Crystal & Symmetry & Case & Theory & Remark & Result & experiment \\
\hline
Y2ScGaN4 & #160 & - & PET-OMAD-S (machine-learned potential) & without LO-TO splitting & highest zone-center phonon 624 cm-1 & - \\
GaAl2As3 & #156 & neutral Al vacancy defect (site 2 of 2), 24 atoms per supercell, pure elements as reference & MACE-MPA-0 (machine-learned potential) & - & formation energy 3.4 eV & - \\
B1 AlAs & - & - & RPBE & - & volume 19 Å³/atom & AlAs (F-43m): volume = 22.67 Å³/atom (diffraction) \\
BiSb3S3Te3 & - & neutral S vacancy defect (next to 2 Bi and 1 Sb) in a sheet, 20-atom host supercell & DFT-r2SCAN & - & height between the outermost atoms 6.935 Å; mean outward shift of the defect site's first shell of neighbours -0.089 Å; largest shift of a host atom 0.272 Å & - \\
ZrW2 & #227 & Sc replacing Zr, doped with 25% scandium & PW91 & - & density of states within about 0.4 eV of the Fermi level 0.603 states/eV per atom & - \\
ordered Sc0.6In0.4N (100) surface & #12 & 9.3 Å thick layer & DFT-PBE & - & surface energy 2.1 J/m2 & - \\
ordered In0.75Ga0.25P & #115 & neutral Cu in an interstitial position, +1.6% biaxial epitaxial strain on (001) (ordered-phase indexing), 32-atom simulation cell, elemental phases as reference & MACE-MPA-0 (machine-learned potential) & - & formation energy 1.3 eV & - \\
α-TiCl3 & - & 2D sheet, thickness 1 layer & SevenNet-l3i5 (machine-learned potential) & doubtful: it includes the strain energy of another functional's geometry & formation energy -1.6 eV/atom & - \\
hexagonal La2O3 & P-3m1 & Ba substituting for La, 1 in 12 & DFT-PBE & - & net spin moment of the cell 0.990 μB; largest spin moment on one atom 0.075 μB & - \\
In2AlN3 & Imm2 & (010) surface, 15.2 Å film & HSE06@PBE & - & calculated smallest direct gap 1.638 eV & - \\
ordered AlAs0.5Sb0.5 & #160 & neutral Sb vacancy defect, 28 atoms per supercell, pure elements as reference & PBE+D3 & doubtful: it includes the strain energy of another functional's geometry & formation energy 3.2 eV & - \\
B1 AgCl & - & neutral Li in an interstitial position, 32-atom host supercell & DFT-PBEsol & - & largest shift of a host atom 0.835 Å & - \\
NiCuAl2 & #123 & - & DFT (LDA) & - & volume 12 Å³/atom & - \\
BaO2 & #62 & neutral O vacancy defect (site 2 of 2), supercell of 24 atoms, under oxygen-rich conditions & DFT-PBE & - & formation energy 0.7 eV & - \\
Ge2SiN4 & #9 & neutral Si vacancy defect, 28-atom host supercell & DFT-PBEsol & - & net spin moment of the cell 4 μB; largest spin moment on one atom 0.481 μB & - \\
Na3Ag2F5 & #71 & O replacing F (site 1 of 3), doped with 10% oxygen & PBE0@PBE & doubtful & calculated widest gap near the Fermi level 1.769 eV & - \\
orthorhombic PdGe (010) surface & - & 3.6 Å thick layer & DFT-r2SCAN & - & work function 4.9 eV & - \\
GeCr2SiTe6 & #146 & - & LDA+U & - & magnetic moment 0.6 μB/atom & - \\
CrOBr & #59 & 2D sheet, thickness 1 layer & rev-vdW-DF2 & - & mean distance to the nearest neighbour 2.140 Å; height between the outermost atoms 5.363 Å; lattice constant a 3.282 Å; lattice constant b 3.852 Å & - \\
BiSbS3 & P21/m & sheet, 2 layers & PBE+D3(BJ) & - & ionization potential 5.9 eV & - \\
ordered Sn0.5Ge0.5O2 (100) surface & #113 & 6.9 Å thick layer & PBE0@PBE & - & electron affinity 5.6 eV & - \\
CrReO4 & #215 & - & DFT-PBEsol & - & volume 13 Å³/atom & CrReO4 (C2/m): volume = 10.23 Å³/atom (diffraction) \\
NaLiNb2O6 & #146 & neutral antisite Li on the Nb sublattice (site 1 of 2), 40-atom host supercell & AM05 & - & net spin moment of the cell 3.998 μB; largest spin moment on one atom 0.650 μB & - \\
double perovskite Ba2YNbO6 & - & - & HSE06@PBE & - & calculated smallest direct gap 4.880 eV & band gap = 3.8 eV (powder, diffuse reflectance) \\
ordered Mg0.5Hg0.5Se (11-20) surface & #160 & 10.7 Å thick layer & DFT-r2SCAN & - & mean distance to the nearest neighbour 2.563 Å; distance between the film's outermost nuclei 9.178 Å; shortest distance between two atoms 2.509 Å & - \\
ordered ZnSe0.5Te0.5 (11-20) surface & #156 & 6.2 Å thick layer & HSEsol & - & calculated smallest direct gap 3.033 eV & bulk ZnSe0.5Te0.5 (alloy, F-43m): band gap = 2.3 eV \\
rock-salt ScN & Fm-3m & - & SevenNet-0 (machine-learned potential) & - & volume 11 Å³/atom & volume = 10.94 Å³/atom (diffraction) \\
TiNiGe (001) surface & #62 & 3.5 Å thick layer & BLYP & - & calculated band gap 0.0 eV & - \\
ScTe2Sb3Se (11-20) surface & #160 & 10.4 Å thick layer & DFT-PBE & - & density of states within about 0.2 eV of the Fermi level 0.297 states/eV per atom & - \\
Sn2GeSeTe2 & #156 & - & DFT-PBEsol & - & elastic constant C13 29.26 GPa; elastic constant C33 53.81 GPa; elastic constant C44 41.01 GPa; Poisson's ratio (Hill average) 0.227 & - \\
TaNbN & P3m1 & (11-20) surface, 6.2 Å film & PET-MAD-S 1.6 (machine-learned potential) & - & surface energy 2.8 J/m2 & - \\
Hg3ZnSe2Te2 & Cm & (010) surface, 4.4 Å film & DFT-PBEsol & - & mean distance to the nearest neighbour 2.537 Å; distance between the film's outermost nuclei 2.857 Å; shortest distance between two atoms 2.357 Å & - \\